How well do first-principles methods describe BaZr(IO3)6 (P-1)?

Volume. Calculations give 16.9 Å³/atom with r²SCAN. In the lab it is 16.63 Å³/atom (298 K, diffraction).